When ZnPb2TeO6 (R-3, rhombohedral) is calculated with r2SCAN, the volume is 13 A^3/atom.
When gamma-BWO is calculated with r2SCAN, of the electrons alone, at long wavelengths, the refractive index is 2.385 and the refractive index anisotropy (Δn) is 0.046.
When Fe2ThSi2 (I4/mmm, tetragonal) is calculated with r2SCAN, the spectral width of the hyperbolic region is 0.00 eV, the chroma is 3, the perceptual lightness L* is 75, the a* (redness/greenness) is 1, the b* is 3 and the minimum principal-axis plasma energy ħω_p,min is 2.03 eV.
We ran PBEsol on Zr3Sc2Si3 (P63/mcm, hexagonal) and found that its volume is 19 A^3/atom.
When Pd2MgLi (Fm-3m, cubic) is calculated with PBEsol, the line resistivity at 8 nm linewidth and 300 K (square cross-section) is 20.3 μΩ·cm.
We ran PBEsol, from the optical spectrum on Cd2Pd2Mg (I4/mmm, tetragonal) (wavelength: 633, thickness: 10) and found that its Drude plasma frequency is 7.01 eV.
We ran r2SCAN on Pb4Mo3Y2 (Immm, orthorhombic) and found that its magnetic moment per atom is 0.0 μB/atom.
We ran phonons alone in r2SCAN, at 300 K on Pd2MgLu (Fm-3m, cubic) and found that its electron mean free path λ at 300 K (r2SCAN) is 11.0 nm.
We ran HSE06 on MgPb2TeO6 (R3, rhombohedral) and found that its calculated band gap Eg is 4.0 eV.
We ran r2SCAN on Ir2Ba (Fd-3m, cubic) and found that its E_f is -0.1 eV atom⁻¹.
We ran HSE06 on Rb2SbCl2F3 (Cmc21, orthorhombic) and found that its calculated band gap Eg is 5.5 eV.
When WGaCs3O6 (P-1, triclinic) is calculated with r2SCAN, the magnetic moment per atom is 0.0 μB/atom.
We ran HSE06+D3 on α-hafnium nitride bromide and found that its volume is 20 A^3/atom. In the lab, HfNBr (Pmmn) shows a volume of 21.12 Å³/atom (diffraction).
We ran r2SCAN on YInO3 (R3c) and found that its energy relative to competing phases is 46 meV per atom.
When ReV2LiO9 (P3m1, trigonal) is calculated with r2SCAN, the D_calc is 2.92 g/cm^3, the energy relative to competing phases is 46 meV per atom and the energy of cohesion is 5.60 eV atom⁻¹.
When RhOF (F-43m, cubic) is calculated with r2SCAN, the magnetic moment per atom is 0.0 μB/atom.
We ran r2SCAN+rVV10 on Rb2BF6H (R3m, rhombohedral) and found that its volume is 17 A^3/atom.
We ran PBEsol on SnPtSc (F-43m, cubic) and found that its magnetic moment per atom is 0.0 μB/atom.
When double perovskite Cs2AgSbCl6 (Fm-3m) is calculated with r2SCAN, the conduction-band effective mass is 0.37 m_e.
When half-Heusler ScAuSn (F-43m) (temperature: 300, carriers: electrons, doping: 19) is calculated with derived from HSE06 and from r2SCAN's bands (with spin-orbit coupling), the calculated E_gap with SO coupling is 0.10 eV.
We ran r2SCAN on CaPtO3 (Cmcm) and found that its optical permittivity ε_opt is 6.39, its lowest optical phonon frequency at Γ is 107 cm⁻¹, its maximum zone-center phonon frequency with LO-TO splitting is 694 cm⁻¹ and its mean polar phonon frequency is 275 cm⁻¹.
When ordered Ga2Ge0.5Si0.5S (I-4, tetragonal) is calculated with r2SCAN, the calculated band gap Eg is 1.5 eV.
When aluminum thiophosphate (I222, orthorhombic) is calculated with HSE06, the calculated minimum vertical gap between the valence and conduction bands is 3.66 eV.
When AlSbBr5 (P-1, triclinic) is calculated with r2SCAN+D4, the magnetic moment per atom is 0.0 μB/atom.